Compound & Symmetry & Case & experimental value & Method & Remark & Volume [Å³ per atom] \\
\hline
Ta$_5$NbN$_6$ & P-62m, hexagonal & - & - & DFT-r2SCAN & - & 11 \\
In$_3$AlP$_2$N$_2$ & Ima2, orthorhombic & - & - & PET-MAD-S 1.6 (machine-learned potential) & - & 19 \\
Au$_2$Ge & Fd-3m, cubic & - & - & DFT-PBEsol & - & 19 \\
Nb$_3$Mo$_2$CN$_4$ & Amm2, orthorhombic & -0.75% biaxial strain in the (001) plane & - & SevenNet-0 (machine-learned potential) & - & 11 \\
zincblende SiC & - & at 5 GPa & SiC (F-43m) at ambient pressure: volume = 10.35 Å³/atom (diffraction) & DFT-PBE & - & 10 \\
MgAg2In & Fm-3m & - & - & DFT-r2SCAN & - & 19 \\
MgTa2O6 & P42/mnm & - & volume = 11.38 Å³/atom (diffraction) & MACE-MPA-0 (machine-learned potential) & - & 12 \\
Hf3Nb3Al2C4 & P-3m1 & -1.5% uniaxial strain along [0001] & - & DFT-PBE & - & 14 \\
Zr$_3$Al$_3$C$_5$ & P6$_3$/mmc, hexagonal & - & - & DFT-r2SCAN & - & 12 \\
Mo3ReS4Se4 & Pm & - & - & r2SCAN+D3(BJ) & - & 19 \\
BiSbSeTe2 & P21/m & - & - & MACE-MPA-0+D3(BJ) (machine-learned potential) & - & 31 \\
T′-La2CuO4 & I4/mmm & - & La2CuO4 (Cmce): volume = 13.63 Å³/atom (diffraction) & MACE-MPA-0 (machine-learned potential) & - & 15 \\
AlGa$_3$Sb$_4$ & P3m1, trigonal & at 4 GPa & - & SevenNet-0 (machine-learned potential) & - & 28 \\
Sr$_2$ZrNbO$_6$ & P4/mmm, tetragonal & - & - & DFT-r2SCAN & - & 14 \\
Cs$_2$PbSnCl$_6$ & P4/m, tetragonal & - & - & DFT-PBE & - & 36 \\
ScAlN2 & R-3m & +2% biaxial strain in the (11-20) plane & - & PW91 & - & 10 \\
GeO2 & Pa-3 & at 3 GPa & GeO2 (P42/mnm) at ambient pressure: volume = 9.26 Å³/atom (diffraction) & DFT-PBEsol & - & 9 \\
Ca$_3$SiGe$_5$ & R3, rhombohedral & - & - & PBE+D3(BJ) & - & 23 \\
hcp In & P63/mmc & - & In (I4/mmm): volume = 26.14 Å³/atom (diffraction) & DFT-PBE & - & 28 \\
FePtNi6 & P4/mmm & - & - & DFT-PBEsol & - & 11 \\
cubic SrTiO$_3$ & Pm-3m, cubic & +1.2% uniaxial strain along [110] & unstrained SrTiO3 (Pm-3m): volume = 11.91 Å³/atom (diffraction) & DFT-PBEsol & - & 12 \\
ScCd4 & I4/m & - & - & PET-MAD-S 1.6 (machine-learned potential) & - & 21 \\
α-TiO & C2/m, monoclinic & - & volume = 10.80 Å³/atom (diffraction) & GFN1-xTB (tight binding) & doubtful: it relaxed to a cell whose proportions differ from the given one's by over 8% & 11 \\
PtPdSn$_8$ & C222, orthorhombic & - & - & DFT-PBE & - & 25 \\
BaTi2HfO6 & P4/mmm & at 8 GPa & - & DFT-r2SCAN & - & 11 \\
WSiC$_2$ & P3m1, trigonal & -2.4% biaxial strain in the (10-10) plane & - & PET-MAD-S 1.6 (machine-learned potential) & - & 11 \\
CdZnTe2 & R3m & - & - & PET-OMAD-S (machine-learned potential) & - & 31 \\
Ge$_2$STe & Pm, monoclinic & - & - & PET-OMAD-S (machine-learned potential) & - & 24 \\
HfSeTe & C2/m, monoclinic & -0.5% uniaxial strain along [010] & - & PBE+D3(BJ) & - & 27 \\
Co5B2Si & I4/mcm & - & - & DFT-PBE & - & 9 \\
YAl$_4$N$_5$ & I4/mmm, tetragonal & - & - & PET-OMat-S (machine-learned potential) & - & 10 \\
B2 HfPt & - & - & volume = 16.85 Å³/atom (diffraction) & rSCAN & - & 18 \\